Computed values

Pt₈Ge₃Si₅ in #6; DFT (r2SCAN); volume per atom 15.6 Å³ per atom
Pd₂InBi in #31; DFT (r2SCAN); volume per atom 20.1 Å³ per atom
ZrCoGe2 in Pmc21; DFT (PBEsol); volume per atom 15.8 Å³ per atom
BaFe₂PAs in #107; DFT (PBEsol); volume per atom 18.0 Å³ per atom
IrGe in #62, +0.5% equibiaxial strain in (001); optB88-vdW; volume per atom 16.4 Å³ per atom [expt.: unstrained IrGe (Pnma): volume 15.37 Å³/atom (diffraction)]
TeMo₃O₁₂ in #6; rev-vdW-DF2; volume per atom 12.5 Å³ per atom
MgSnO₂ in #11, -1% [010] uniaxial strain; LAK; volume per atom 16.7 Å³ per atom
Ga₄P₃As in #38; DFT (PBE); volume per atom 21.5 Å³ per atom
Cd₂ZnS₃ in #5, +1% equibiaxial strain in (001); DFT (PBEsol); volume per atom 22.8 Å³ per atom
zinc indate in #62, +1.2% [100] uniaxial strain; MACE-MPA-0 (machine-learned potential); volume per atom 13.6 Å³ per atom
Au in I4/mmm; DFT (PBEsol); volume per atom 17.1 Å³ per atom [expt.: Au (Fm-3m): volume 16.96 Å³/atom (diffraction)]
fcc iridium in #225, at a pressure of 10 GPa; GFN1-xTB (tight binding); volume per atom 14.6 Å³ per atom [expt.: Ir (Fm-3m) at ambient pressure: volume 14.15 Å³/atom (diffraction)]
rocksalt strontium oxide in #225, -1% [001] uniaxial strain; DFT (PBEsol); volume per atom 16.8 Å³ per atom [expt.: unstrained SrO (Fm-3m): volume 14.99 Å³/atom (diffraction)]
Ta₆NbNi₆C₈ in #175; DFT (PBE); volume per atom 11.4 Å³ per atom
Na₃Li₂FeO₄ in #31; PBE+U; volume per atom 12.2 Å³ per atom
HfVO₄ in #7; DFT (PBEsol); volume per atom 10.4 Å³ per atom